DFT results

ZrPtGe (zirconium platinum germanide) in Pnma, +1% biaxial strain in the (001) plane; DFT (PBEsol); density of states within about 0.4 eV of the Fermi level: 0.300 states/eV per atom; energy relative to the unstrained cell: 3.110 meV/atom; mean in-plane stress, positive in tension: 3.078 GPa
intermetallic FePt2Zn in P4/mmm, +2.4% biaxial strain in the (001) plane, other dimensions held; PBEsol+DMFT; largest lasting moment of a d shell in the paramagnet: 2.815 μB; largest instantaneous moment of a d shell: 2.968 μB
intermetallic Fe3Sn in P63/mmc; PBEsol+SOC; calculated band gap: 0.00 eV
MgCuSb (magnesium copper antimonide) in P63/mmc; vdW-DF-cx; volume: 20.3 Å³ per atom [measured: MgCuSb (F-43m): volume 19.55 Å³/atom (diffraction)]
KLaSe2 in R-3m; GW (G0W0 from r²SCAN); calculated smallest direct gap: 3.974 eV
rock-salt cadmium oxide; DFT-LDA (remark: without LO-TO splitting); top optical phonon: 269 cm⁻¹ [measured: highest zone-centre phonon 262 cm⁻¹ (rocksalt, infrared measurements)]
CuSnSb2 (copper tin antimonide) in I-42d, at 4.5 GPa; PET-MAD-S 1.6 (machine-learned potential); volume: 27.4 Å³ per atom
Mn2NbB4 (manganese niobium boride) in Immm; PET-OMat-S (machine-learned potential); energy of formation: -0.58 eV per atom
Sr2CaNAs in P4/mmm; DFT (PBEsol); energy of formation: -1.01 eV per atom
intermetallic InScBi in P4/nmm; MACE-MPA-0 (machine-learned potential); elastic constant C44: 15.59 GPa; Poisson's ratio (Hill average): 0.309; longitudinal speed of sound in a polycrystal: 2.827 km/s; transverse speed of sound in a polycrystal: 1.486 km/s; elastic Debye temperature: 163.6 K
SrPbSn2O6 (strontium lead tin oxide) in P42/mcm; HSE06 hybrid DFT; calculated band gap: 2.99 eV
intermetallic V2CrMo3Mn6 in I4mm, at 6 GPa; r2SCAN meta-GGA; density of states within about 0.4 eV of the Fermi level: 0.960 states/eV per atom
Ti2NbNi3Cu3Al3 in Imm2, at 10 GPa; r2SCAN meta-GGA; longest distance from Ti to its first shell of neighbours: 2.521 Å; change in volume: -5.085 %
cubic Laves phase TaCo2; PBEsol+SOC; density of states within about 0.2 eV of the Fermi level: 1.449 states/eV per atom; largest spin moment on one atom: 0.358 μB; largest orbital moment on one atom, in size: 0.028 μB
C18H14O2S2 in P-1; MGGAC (remark: doubtful); hole mass (harmonic mean over directions): 1.572 m_e
ZrIrSi (zirconium iridium silicide) in P-62m; TASK; density of states within about 0.2 eV of the Fermi level: 0.377 states/eV per atom
MnPb3S2Te2 in R-3m; Hartree-Fock; largest spin moment on one atom: 4.754 μB
LiHg2AlSe4 (lithium mercury aluminum selenide) in I-4; HSE06 hybrid DFT; volume: 26.0 Å³ per atom
gamma′-tetracobalt nitride, at 12 GPa; DFT (PBEsol); density of states within about 0.2 eV of the Fermi level: 1.323 states/eV per atom; spin polarisation near the Fermi level: -75.29 %; largest spin moment on one atom: 1.875 μB [measured: Co4N (Pm-3m): ordered moment 1.75 μB (film, for Co, 17 K, polarised neutron reflectivity at 0.5 T)]
Li2BaNb2O7 (lithium barium niobium oxide) in I4/mmm, on the lattice of Li2SrNb2O7; TASK; hole mass (harmonic mean over directions): 1.550 m_e
intermetallic FeNi in Pmma, on the lattice of FePd; mBEEF; net moment: 1.91 μB per atom [measured: unstrained Fe0.5Ni0.5 (alloy, Fm-3m): saturation moment per atom 1.65 μB (magnetisation)]
K3BiAs6Se12 in P-3; r²SCANh; calculated band gap: 2.31 eV
WAlO4 (tungsten aluminum oxide) in Pmmm; DFT-LDA; density of states within about 0.4 eV of the Fermi level: 0.209 states/eV per atom
KScIn2Br6 (potassium scandium indium bromide) in R3, at 3 GPa; GW (G0W0 from PBEsol); calculated smallest direct gap: 4.307 eV
intermetallic IrCuHgGa in I-4m2; PET-MAD-S 1.6 (machine-learned potential) (remark: doubtful: it relaxed to a cell whose proportions differ from the given one's by over 8%); elastic constant C44: 17.55 GPa; Poisson's ratio (Hill average): 0.448; longitudinal speed of sound in a polycrystal: 3.537 km/s; transverse speed of sound in a polycrystal: 1.084 km/s; elastic Debye temperature: 148.4 K
CO2 (carbon dioxide) in P42/mnm, at 1 GPa; r2SCAN meta-GGA; calculated smallest direct gap: 7.815 eV
intermetallic Co5Al4 in I4/mmm, -1.5% biaxial strain in the (001) plane; DFT (PBEsol); net moment: 0.27 μB per atom
Mg2Hg2S3Te in R3m; PET-MAD-S 1.6 (machine-learned potential); energy of formation: -0.77 eV per atom
intermetallic Co2Mg3 in P-3m1; PET-OMat-S (machine-learned potential); energy of formation: 0.24 eV per atom
intermetallic MnPt2Al in Cmmm, +3% biaxial strain in the (010) plane; DFT (PBEsol) (remark: not the ground state); longest distance from Pt to its first shell of neighbours: 2.928 Å; strain normal to the (010) plane: -3.756 %
intermetallic SrPtTl6 in P4/mmm; MACE-MPA-0 (machine-learned potential) (remark: doubtful: it relaxed to a cell whose proportions differ from the given one's by over 8%); energy of formation: -0.10 eV per atom
intermetallic Cr2Mn3Al in P4/mmm, +1.5% biaxial strain in the (100) plane; r2SCAN meta-GGA; density of states within about 0.2 eV of the Fermi level: 0.507 states/eV per atom; energy relative to the unstrained cell: 7.815 meV/atom; mean in-plane stress, positive in tension: 7.369 GPa